Task: estimate the DFT (PBEsol) result for the (100) surface of AlGaN2 in P-4m2 (11.0 Å film).
Answer: CBM depth below vacuum 3.69 eV

Q: What does PW91 give for the (11-20) surface of BeGeAs2 in R3m (7.6 Å film)?
A: The CBM depth below vacuum is 4.75 eV.

Task: estimate the rev-vdW-DF2 result for a sheet of WS2 in No. 194 (1-layer slab).
Answer: CBM depth below vacuum 3.95 eV
In the lab, WS2 (R3m) shows an electron affinity of 3.62 eV (film, 1 layer, inverse photoemission with UPS).

Q: What does hybrid DFT (HSE06) give for a sheet of BiSbSeTe2 in No. 160 (thickness of 3 layers) (remark: doubtful)?
A: The CBM depth below vacuum is 4.38 eV.

Q: What does WC give for substitutional Bi on the W site (Bi_W) in a sheet of WSeTe (site fraction 1/12)?
A: The CBM depth below vacuum is 4.78 eV.

Q: What does HSE06@PBE give for a sheet of beta-GaS in P63/mmc (3 layers)?
A: The CBM depth below vacuum is 3.70 eV.

Q: What does DFT-LDA give for the (110) surface of CsBrF in I4/mmm (12.1 Å film)?
A: The CBM depth below vacuum is 3.36 eV.

Q: What does PBE+D3(BJ) give for a sheet of ordered AlSe0.5S0.5 in No. 186 (1-layer slab) (remark: doubtful)?
A: The CBM depth below vacuum is 3.94 eV.

Q: What does PBE0@PBE give for the (010) surface of GeSi5 in Imm2 (17.4 Å film, hydrogen-capped)?
A: The CBM depth below vacuum is 3.18 eV.

Task: estimate the DFT (PBEsol) result for a (100)-oriented ordered Sn0.5Si0.5O2 surface in No. 113 (4.5 Å slab).
Answer: CBM depth below vacuum 5.38 eV

Task: estimate the PBE+D3(BJ) result for a sheet of 3R-MoS2 in R3m (4 layers) (remark: doubtful).
Answer: CBM depth below vacuum 4.41 eV
As measured, MoS2 (P63/mmc) has an electron affinity of 4 eV.

Task: estimate the PBE+D3(BJ) result for a sheet of SnZnSe2 in R3m (1 layer) (remark: doubtful).
Answer: CBM depth below vacuum 4.83 eV

Task: estimate the DFT (PBE) result for the (001) surface of rutile HfO2 in P42/mnm (4.8 Å film).
Answer: CBM depth below vacuum 2.19 eV
In experiments on HfO2 (phase not stated), the electron affinity is 2.7 eV.

Task: estimate the DFT (PBEsol) result for a (100)-oriented ordered SrHf0.5Ti0.5O3 surface in No. 87 (11.3 Å slab).
Answer: CBM depth below vacuum 3.21 eV

Task: estimate the HSE06@PBE result for the (010) surface of GeSiN2O in Cc (8.5 Å film).
Answer: CBM depth below vacuum 3.71 eV

Task: estimate the rev-vdW-DF2 result for a sheet of In2TeSe in R3m (2 layers).
Answer: CBM depth below vacuum 4.92 eV

Q: What does HSE06@PBE give for a (110)-oriented thortveitite-type Mg2As2O7 surface (10.2 Å slab)?
A: The CBM depth below vacuum is 3.61 eV.

Task: estimate the MS2 result for a (110)-oriented chalcopyrite AlCuTe2 surface (10.8 Å slab).
Answer: CBM depth below vacuum 4.10 eV

Q: What does DFT (PBEsol) give for a (110)-oriented zinc-blende SiC surface (H-passivated thin film, t = 13.9 Å)?
A: The CBM depth below vacuum is 3.49 eV.

Task: estimate the PBEsol+D3(BJ) result for a sheet of Sn2S3Se in Cm (2 layers) (remark: doubtful).
Answer: CBM depth below vacuum 5.50 eV

Q: What does HSE03 give for a (100)-oriented orthorhombic MgGeN2 surface in No. 33 (13.8 Å slab)?
A: The CBM depth below vacuum is 3.11 eV.

Task: estimate the DFT (PBE) result for a (10-10)-oriented InAlO3 surface in No. 194 (5.7 Å slab).
Answer: CBM depth below vacuum 4.56 eV

Q: What does hybrid DFT (HSE06) give for a (11-20)-oriented SnBeAs2 surface in No. 160 (8.0 Å slab)?
A: The CBM depth below vacuum is 4.33 eV.

Task: estimate the DFT (r2SCAN) result for the (11-20) surface of CuPt-ordered InGaSb2 in R3m (6.8 Å film).
Answer: CBM depth below vacuum 4.51 eV